At the PBEsol level, a (0001) slab of ilmenite lithium niobate (slab thickness = 9.5 Å) shows an IP of 6.8 eV. At the LDA level, a free-standing 2D crystal of PtSSe [C2/m] (1-layer-thick film) shows an IP of 6.1 eV. According to PBE, ordered Hf$_{0.25}$Ti$_{0.25}$Zr$_{0.5}$O$_{2}$ [C222] has a mean clamped-ion dielectric constant of 4.835. According to HSE06@PBE, a (11$\bar{2}$0) slab of Ga$_{3}$P$_{2}$As [P3m1] (slab thickness = 7.8 Å) has an IP of 5.6 eV. According to PET-OMat-S (machine-learned potential), the (100) surface of TiGeO4 [Imm2] (5.6 Å film) has an E$_{surf}$ of 0.1 J m⁻². According to PBE+U, cubic barium titanate has a cell volume per atom of 13 A^3/atom. Measurements on it find a volume of 12.89 Å³/atom (diffraction). At the PBEsol level, a (001) slab of diamond cubic silicon [Fd$\bar{3}$m] (slab thickness 12.2 Å, H-passivated) shows an E$_{vac}$ − E$_{CBM}$ of 4.0 eV. According to HSE06, ordered TiPtGe$_{0.5}$Si$_{0.5}$ [P$\bar{4}$m2] (at a (001) biaxial strain of -0.75%) has a computed largest spacing between adjacent energy levels near the Fermi level of 1.624 eV and a computed energy of the lowest unoccupied state relative to the highest occupied state of 1.624 eV. According to PET-OMat-S (machine-learned potential), a (100) slab of ordered PtGe$_{0.5}$Si$_{0.5}$ [Pmn2$_{1}$] (slab thickness = 7.2 Å) has an E$_{surf}$ of 1.2 J m⁻². According to RPBE, a (100) slab of stishovite (silica) [P4$_{2}$/mnm] (slab thickness = 6.4 Å) has an IP of 8.6 eV. In experiments on SiO2 (amorphous), the ionisation energy is 9.4 eV. According to LDA, the neutral silicon vacancy (site 4 of 7) in ordered TaWGe$_{0.5}$Si$_{3.5}$ [Imm2] (24-site supercell) has a D(E) averaged from about 0.4 eV below to about 0.4 eV above E$_{F}$ of 0.382 states/eV per atom. At the PBE0@PBE level, a free-standing 2D crystal of 1T-tin diselenide [P$\bar{3}$m1] (1-layer-thick film) shows a computed lowest direct bandgap of 2.472 eV. Experiment gives bulk SnSe2 (CdI2 type, P-3m1) a smallest direct gap of 1.97 eV (single crystal, 77 K, allowed direct transitions, optical absorption edge). At the PBE level, a (11$\bar{2}$0) slab of hcp zinc (slab thickness = 9.2 Å) shows an E$_{surf}$ of 1.0 J m⁻². As measured, Zn (P63/mmc) has a mean surface energy of 0.83 J/m² (at melting point). At the HSE06 level, substitutional aluminum on the molybdenum site (site 4 of 4) in ordered MoSSe$_{0.5}$Te$_{0.5}$ [P3m1] (site fraction 1/12) (remark: doubtful) shows a cell spin magnetic moment of 0.500 Bohr magnetons and a largest local magnetic moment (spin contribution) of 0.166 Bohr magnetons. According to PBE, a (100) slab of TiTaAl$_{4}$ [P2/m] (slab thickness = 6.0 Å) has a work function φ of 4.2 eV. According to PBE, a free-standing 2D crystal of TaAsBr (remark: doubtful) has a D(E) averaged from about 0.4 eV below to about 0.4 eV above E$_{F}$ of 0.686 states/eV per atom.